Calculated properties

crystal; space group; functional; bulk modulus [GPa]; experiment
ordered W₀.₂Mo₀.₈C; P-6m2; MACE-MPA-0 (machine-learned potential); 389; -
Pb3Se4; Pbam; SevenNet-0 (machine-learned potential); 17; -
TaTi3Ge2; I4mm; PET-OMAD-S (machine-learned potential); 145; -
CuAu-ordered CuInS2; P-4m2; PBEsol; 76; CuInS2 (I-42d): bulk modulus 75 GPa
SbB3O6; C2; r2SCAN; 59; -
Rb₂VF₄; I4/mmm; PBEsol; 47; -
K₂AgRhH₆; P-3m1; WC; 26; -
Co₂Ni₃Ag; P4/mmm; EAM (force field); 139; -